First-principles data

Formula & Space group & System & expt. & Functional & Result \\
\hline
B2 cobalt aluminide & - & at 1.5 GPa & - & MEAM (force field) & cell volume per atom 11.6 Å3/atom \\
Zn3P2 (zinc phosphide) & Pn-3m, No. 224 & - & Zn3P2 (tetragonal, P42/nmc): formation enthalpy = -159 kJ/mol (298 K) & PBE+rVV10L & enthalpy of formation 0.01 eV atom⁻¹ \\
Zn2HfSnO6 & R3, No. 146 & +1% [11-20] uniaxial strain & - & HSE06@PBE & computed E_gap 4.52 eV \\
B20 nickel monosilicide & P2_13, No. 198 & - & NiSi (Pnma): volume = 12.10 Å³/atom (diffraction) & MACE-MPA-0 (machine-learned potential) & cell volume per atom 11.2 Å3/atom \\